DFT results

formula; space group; case; theory; result; lab value
skutterudite LaOs4Sb12; -; -; r²SCAN+rVV10; lattice constant a 9.332 Å; a = 9.303 Å (filled skutterudite)
ilmenite MgTiO3; -; -; r²SCANh; "lattice constant a 5.040 Å; c-axis length 13.843 Å"; a = 5.054, c = 13.905 Å (geikielite, powder, 298 K, after cooling from 890 C, X-ray diffraction)
Ba2V2Te2O11; P2_1/m; with r2SCAN cell and atomic positions; HISS; calculated minimum direct band gap 5.18 eV; -
ZnCo2O4; Fd-3m; structure optimized with r2SCAN+U; LC-ωPBE; calculated minimum direct band gap 9.35 eV; ZnCo2O4 (Fd-3m): band gap 1.3 eV (film, x-ray photoemission and absorption with optical spectroscopy)